Simulation summary

According to r²SCAN+rVV10, Rb2PdBr4 in P4/mmm (remark: without LO-TO splitting) has an ω_max(Γ) of 246 1/cm.
According to r²SCAN+rVV10, monoclinic Cl₆Na₂Zr (remark: without LO-TO splitting) has an ω_max(Γ) of 330 1/cm.
According to r²SCAN, cubic perovskite GeO₃Sr (remark: without LO-TO splitting) has an ω_max(Γ) of 615 1/cm.
According to r²SCAN, monoclinic O₄WZn in P2/c, No. 13 (remark: without LO-TO splitting) has an ω_max(Γ) of 901 1/cm. When O4WZn (P2/c) is measured, the highest zone-centre phonon is 906 cm⁻¹ (Raman spectroscopy).
According to r²SCAN+rVV10, rhombohedral GeNaP in R3m, No. 160 (remark: without LO-TO splitting) has an ω_max(Γ) of 370 1/cm.
At the r²SCAN level, tetragonal CsTaTe₄Zn in I4̄, No. 82 (remark: without LO-TO splitting) shows an ω_max(Γ) of 229 1/cm.
According to HSE06, monoclinic F₂H₄Mg₃ in C2/m, No. 12 (remark: without LO-TO splitting) has an ω_max(Γ) of 1249 1/cm.
According to r²SCAN, Na3VO4 in P21 (remark: without LO-TO splitting) has an ω_max(Γ) of 881 1/cm.
According to r²SCAN+rVV10, orthorhombic Na₃PS₂Se₂ in Fmm2, No. 42 (remark: without LO-TO splitting) has an ω_max(Γ) of 545 1/cm.
At the HSE06 level, cubic F₆InKTl₂ in Fm3̄m, No. 225 (remark: without LO-TO splitting) shows an ω_max(Γ) of 513 1/cm.
According to r²SCAN, tetragonal F₂OPb₂ in P4̄m2, No. 115 (remark: without LO-TO splitting) has an ω_max(Γ) of 383 1/cm.
According to r²SCAN+rVV10, hexagonal AlGeLiO₄ in P6₄22, No. 181 (remark: without LO-TO splitting) has an ω_max(Γ) of 1000 1/cm.
At the r²SCAN level, triclinic B₂F₇Rb in P1, No. 1 (remark: without LO-TO splitting) shows an ω_max(Γ) of 1254 1/cm.
According to r²SCAN+rVV10, Al2TeS4 in I4/m (remark: without LO-TO splitting) has an ω_max(Γ) of 510 1/cm.
At the r²SCAN+rVV10 level, hexagonal N₂SeZr₂ in P6₃/mmc, No. 194 (remark: without LO-TO splitting) shows an ω_max(Γ) of 647 1/cm.
At the r²SCAN+rVV10 level, monoclinic BaGeP₂S₆ in Pc, No. 7 (remark: without LO-TO splitting) shows an ω_max(Γ) of 634 1/cm.